How well do first-principles methods describe C6H14Mn2N2O10P2 (P21/c)?

### Volume
| source | value | notes |
|---|---|---|
| r2SCAN+rVV10 | 9.03 Å³/atom | calculated |
| experiment | 9.28 Å³/atom | 293 K, diffraction |